Calculated properties

TPSS run on anti-CdCl2-type cesium oxide (11-20), 18.6 Å thick film finished: VBM depth below vacuum = 2.05 eV
GFN1-xTB (tight binding) run on ordered Sn0.125Ge0.625Si0.25 (space group P3m1, #156), As_Sn center, 1 of 4 replaced finished: N(E) within ~0.4 eV of EF = 0.200 states/eV per atom
PBE+D3(BJ) run on Nb1 S5 Se1 W2 (space group Cm, #8) finished: a-axis length = 12.13 Å, lattice constant b = 3.228 Å, lattice parameter c = 9.576 Å, volumetric mass density = 7.151 g cm⁻³, average nearest-neighbour interatomic distance = 2.426 Å, conventional unit cell angle β = 119.9 deg
GGA-PBEsol run on Sr2HfTiO6 (space group I4/m) finished: volumetric mass density = 6.551 g cm⁻³, average nearest-neighbour interatomic distance = 2.098 Å, a-axis length = 5.601 Å, lattice parameter c = 8.042 Å, mean Ti–neighbor distance (6 nearest neighbors) = 1.961 Å, mean Hf–neighbor distance (6 nearest neighbors) = 2.058 Å
LDA run on Hf3 S4 Se4 Zr1 (space group Pm, #6), nanosheet, 1 ML finished: electron affinity = 5.44 eV
mBJ run on gamma-silicon nitride (space group Fd-3m, #227), Al_Si center (4-fold site), 1 of 12 replaced finished: calculated largest spacing between adjacent energy levels near the Fermi level = 4.669 eV, calculated E_LUMO − E_HOMO = 0.000 eV [experimental value: undoped Si3N4 (Fd-3m): band gap 5.05 eV]
RPBE run on BaSrSi4 (space group C2221), (110) surface, 20.0 Å film (remark: doubtful: it includes the strain energy of another functional's geometry) finished: E_surf = 0.70 J/m2
PBE+D3(BJ) run on Mo1 Se4 Ti1 (space group P-6m2, #187), As_Se center (next to 3 Mo), 1 of 16 replaced finished: N(E) within ~0.4 eV of EF = 0.453 states/eV per atom
r²SCAN run on bismuth arsenide (space group R3m, #160), neutral V_As center, 32-atom simulation cell, As-rich chemical potentials finished: E_form = 1.53 eV
PET-OMat-S+D3(BJ) (machine-learned potential) run on WSSe (space group P-3m1) finished: V/N = 18.8 Å^3/atom
PET-OMAD-S (machine-learned potential) run on Ga2 In1 P2 Sb1 (space group P3m1, #156) finished: ΔEf = -0.15 eV per atom
GGA-PBE run on Al4 Cu4 Pd1 Sn1 (space group Cm, #8), neutral Sn_i center, 30-atom supercell finished: N(E) within ~0.4 eV of EF = 0.274 states/eV per atom
GGA-PBEsol run on Hf1 S2 Te1, Bi_Te center in a sheet, x_Bi = 25% finished: N(E) within ~0.4 eV of EF = 0.203 states/eV per atom
rev-vdW-DF2 run on Pt1 Se4 Ti1 (space group P-3m1, #164) finished: N(E) within ~0.4 eV of EF = 0.305 states/eV per atom
GGA-PBEsol run on Au5Sb (space group R32) finished: N(E) within ~0.4 eV of EF = 0.283 states/eV per atom
HSE run on rock-salt BaS (space group Fm-3m), (110) surface, 15.7 Å film finished: calculated minimum direct energy gap = 2.602 eV [experimental value: bulk BaS (NaCl structure, Fm-3m): smallest direct gap 3.94 eV (2 K, at X)]
PBE+D3(BJ) run on InCu3O2 (space group R-3m), (0001) surface, 13.1 Å film finished: VBM depth below vacuum = 4.37 eV
r²SCAN run on anatase HfO2 (space group I41/amd), neutral Hf vacancy, 30-atom cell finished: avg. 1NN radial relaxation around the defect (+ outward, − inward) = 0.190 Å, largest atomic shift in the host crystal = 0.273 Å
PET-MAD-S 1.6+D3(BJ) (machine-learned potential) run on cubic sodium selenoantimonate (space group I-43m, #217), neutral V_Na center, 32-atom simulation cell, with respect to the elemental phases finished: E_form = 2.73 eV
HSE06@PBE run on cubic SbNa3 (110) (space group Fm-3m, #225), 10.7 Å thick film finished: calculated energy band gap = 0.76 eV [experimental value: SbNa3 (hexagonal, P63/mmc): band gap 1.1 eV (n-type photocathode)]
revPBE run on rock-salt hafnium nitride (001) (space group Fm-3m, #225), 6.8 Å thick film finished: N(E) within ~0.2 eV of EF = 0.252 states/eV per atom
LDA run on Al1 Cu1 (11-20) (space group R-3m, #166), 8.2 Å thick film (remark: doubtful) finished: N(E) within ~0.2 eV of EF = 0.480 states/eV per atom
GGA-PBE run on ordered Zr0.25Ti0.75O2 (space group C222, #21), Ta_Ti center (site 1 of 2), 1 of 9 replaced (remark: doubtful) finished: total magnetization of the cell = 0.335 μ_B, largest on-site spin moment = 0.071 μ_B
GGA-PBEsol run on Co, (111) film, about 8 Å thick, with Pd for the outermost Co finished: average nearest-neighbour interatomic distance = 2.419 Å, z_max − z_min of the atomic positions = 6.411 Å, substituent–host nearest-neighbor distance in the film = 2.652 Å